DFT results

compound  space group  system  theory  remark  result  measured
rock-salt KCl  Fm3̄m, #225  8 GPa  PBE  -  theoretical band gap Eg 6.12 eV  KCl (Fm-3m) at ambient pressure: band gap 8.5 eV
InGaTe₂  P6̄m2, #187  -  LDA  -  formation energy -0.31 eV per atom  -
GaAl₃O₆  R3̄, #148  -  LDA (VWN)  -  theoretical minimum vertical band gap 4.933 eV  GaAl3O6 (alloy, R-3c): band gap 7.88 eV (film, XPS energy-loss onset)
GaAlO₃  R3, #146  -  PBE0@PBE  -  theoretical band gap Eg 6.44 eV  GaAlO3 (alloy, R-3c): band gap 6.45 eV (film, XPS energy-loss onset)
delafossite PdCrO₂  -  strained +3.6% in shear between [0001] and [11̄00]  PBE  not the ground state  mean magnitude of the group velocity on the Fermi surface 2.965 10⁵ m/s; maximum site-projected spin moment 2.753 μB; total energy per atom referenced to zero strain 2.052 meV/atom; shear stress 1.577 GPa  PdCrO2 (R-3m): ordered moment 2.2 μB (for Cr, at 2 K, by neutron diffraction, on a single crystal)
scrutinyite-type SnO₂  -  -  r²SCANh  -  theoretical band gap Eg 2.83 eV  SnO2 (Pbcn): band gap 3.74 eV (film, optical transmission)
Ti₂TaCo₃  Cm, #8  under uniaxial strain of -1.6% in the [001] direction  r²SCAN  -  density of states within about 0.4 eV of the Fermi energy 0.872 states/eV per atom; total energy per atom referenced to zero strain 1.022 meV/atom; stress along the uniaxial loading direction (positive for tension) -1.417 GPa  -
Co₃Ag  Pmmm, #47  (001)-plane biaxial strain: +1.5%  PBEsol  -  atomic volume 12.2 Å³ per atom  -
Ba₂SnTiO₆  P4/mmm, #123  (110)-plane biaxial strain: +3%  PBEsol  -  total energy per atom referenced to zero strain 21.49 meV/atom; average in-plane stress (tensile positive) 8.329 GPa  -
NbAs2  C2/m  started as C2  PBE  -  atomic volume 18.4 Å³ per atom  volume 18.01 Å³/atom (295 K, diffraction)
CoF₂  P4₂/mnm, #136  -  PBEsol  -  magnetic moment 0.00 Bohr magnetons per atom  -
Hf₄C₃N  Cmmm, #65  -  PBE  -  density of states within about 0.2 eV of the Fermi energy 0.162 states/eV per atom  -
WPtS₂Te₂  Cm, #8  -  PET-MAD-S 1.6 (machine-learned potential)  -  formation energy -0.40 eV per atom  -
MgO  Pm-3n  -  PBEsol  -  formation energy -2.62 eV per atom  MgO (fcc, Fm-3m): formation enthalpy -143.84 kcal/mol (298 K)
olivine LiCdPO₄  -  uniaxially strained by -2.25% along [100], zero transverse strain  PBEsol  -  total energy per atom referenced to zero strain 2.625 meV/atom; stress along the uniaxial loading direction (positive for tension) -2.765 GPa  -
MgZn5O6  P3m1  +1% biaxial strain in the (0001) plane  rigid-ion Morse (force field)  -  atomic volume 11.8 Å³ per atom  -
NbSbI  P6̄m2, #187  -  rSCAN  doubtful: it includes the strain energy of another functional's geometry  formation energy -0.13 eV per atom  -
SnSi4  C2/m  on the lattice of GeSi4  RPBE  -  theoretical band gap Eg 0.00 eV  -
Ta₂WMoSe₈  P3m1, #156  -  PBE+D3(BJ)  -  atomic volume 20.5 Å³ per atom  -
Na₃Cr₄O₈  Pmmn, #59  -  PBE+U  -  formation energy -2.21 eV per atom  -
4H-SrMnO₃  -  -  PBEsol  not the ground state  cell length a 5.422 Å; lattice constant c 9.060 Å; calculated density 5.486 g/cm3; mean nearest-neighbour (NN) spacing 2.048 Å; shortest Mn nearest-neighbor distance 1.873 Å  a = 5.454, c = 9.092 Å (α, hexagonal four-layer, single crystal, X-ray diffraction)
RuCo₃GeSi₃  R3, #146  ε_biax = +1.5% in the (0001) plane, all other strains zero  PBEsol  -  magnetic moment 0.11 Bohr magnetons per atom  -
Sn₃C₅  P4̄3m, #215  -  PBE  -  formation energy 1.16 eV per atom  -
Ba₂FeMoSe₆  I4/m, #87  6 GPa  PBEsol  doubtful  cell length a 6.346 Å; lattice constant c 11.13 Å; calculated density 6.667 g/cm3; mean nearest-neighbour (NN) spacing 2.558 Å; shortest Se–neighbor distance in the first coordination shell 2.307 Å; maximum distance from Se to its first-shell neighbors 2.654 Å  -